First-principles data

* tetragonal Ba2Fe2OSe2Br2 (I4/mmm): GGA-PBEsol lowest optical phonon at the zone centre (negative if imaginary) -27.98 cm⁻¹
* trigonal BaTiSe3 (P3m1): SevenNet-l3i5 (machine-learned potential) lowest optical phonon at the zone centre (negative if imaginary) 67.35 cm⁻¹
* orthorhombic Ta11Cr (Cmmm): PET-OMat-S (machine-learned potential) lowest optical phonon at the zone centre (negative if imaginary) 74.76 cm⁻¹
* trigonal BaBi2S6 (P-31m): GGA-PBEsol lowest optical phonon at the zone centre (negative if imaginary) 15.87 cm⁻¹
* Pt4SiGe (Pmn21): PET-OMat-S (machine-learned potential) lowest optical phonon at the zone centre (negative if imaginary) 25.44 cm⁻¹
* TaSSe, sheet, +3% uniaxial strain along a shortest lattice vector, other dimensions held: PET-OMat-S (machine-learned potential) lowest optical phonon at the zone centre (negative if imaginary) 153.4 cm⁻¹
* tetragonal In2PAs (P-4m2): GGA-PBEsol lowest optical phonon at the zone centre (negative if imaginary) 47.83 cm⁻¹
* Al2V3Mo2 (R-3m): GGA-PBEsol lowest optical phonon at the zone centre (negative if imaginary) 148.3 cm⁻¹
* Y2NiPdSn (Imm2): PET-OMat-S (machine-learned potential) lowest optical phonon at the zone centre (negative if imaginary) 78.21 cm⁻¹
* WS2, sheet, -0.5% biaxial strain in its plane: PET-OMat-S (machine-learned potential) lowest optical phonon at the zone centre (negative if imaginary) 288.3 cm⁻¹
* monoclinic AuSi4P2 (C2/m): SevenNet-0 (machine-learned potential) lowest optical phonon at the zone centre (negative if imaginary) 86.45 cm⁻¹
* orthorhombic Pt3Pd2In (Fddd): PET-OMAD-S (machine-learned potential) lowest optical phonon at the zone centre (negative if imaginary) 59.36 cm⁻¹
* orthorhombic UBC (Cmcm), +2.4% biaxial strain in the (001) plane, other dimensions held: r²SCAN lowest optical phonon at the zone centre (negative if imaginary) 120.6 cm⁻¹
* tetragonal Y2MnCu4As3 (P-4m2): SevenNet-l3i5 (machine-learned potential) lowest optical phonon at the zone centre (negative if imaginary) 43.80 cm⁻¹
* tetragonal Al2PAs (P-4m2): PET-OMAD-S+D3(BJ) (machine-learned potential) lowest optical phonon at the zone centre (negative if imaginary) 102.1 cm⁻¹
* orthorhombic Na2FeC5N6H4O3 (Pnnm), -3% biaxial strain in the (001) plane: r²SCAN lowest optical phonon at the zone centre (negative if imaginary) 11.48 cm⁻¹
* hexagonal LaGa2 (P6/mmm), +1% uniaxial strain along [1-100]: HSE lowest optical phonon at the zone centre (negative if imaginary) 61.90 cm⁻¹
* tetragonal Cd5OSe4 (I-4m2): GGA-PBEsol lowest optical phonon at the zone centre (negative if imaginary) 23.52 cm⁻¹
* hexagonal ZnNi5 (P-62m): PET-OMat-S (machine-learned potential) lowest optical phonon at the zone centre (negative if imaginary) 126.8 cm⁻¹
* Mn5Co6Ge (Immm): GGA-PBEsol lowest optical phonon at the zone centre (negative if imaginary) 130.4 cm⁻¹
* SnSe, two-dimensional structure, +1.5% biaxial strain in its plane: GGA-PBEsol lowest optical phonon at the zone centre (negative if imaginary) 37.34 cm⁻¹
* triclinic C4H12F4O2Se2Sn2 (P-1), at 8 GPa: r²SCAN+D3(BJ) lowest optical phonon at the zone centre (negative if imaginary) 76.74 cm⁻¹
* cubic UPdAu4 (F-43m): SevenNet-l3i5 (machine-learned potential) lowest optical phonon at the zone centre (negative if imaginary) -43.43 cm⁻¹
* SrLaGaO4 (I4mm), on the lattice of SrLaAlO4: r²SCAN lowest optical phonon at the zone centre (negative if imaginary) 119.7 cm⁻¹, mean electronic relative permittivity 4.204, long-wavelength refractive index (mean over directions) 2.050, birefringence (extraordinary less ordinary index) 0.040; vs expt.: unstrained SrLaGaO4 (tetragonal, I4/mmm): electronic permittivity = 4.54 (along a, infrared reflectance); unstrained SrLaGaO4 (alloy, I4/mmm): refractive index = 2.0189 (in the basal plane, ellipsometry at 488 nm)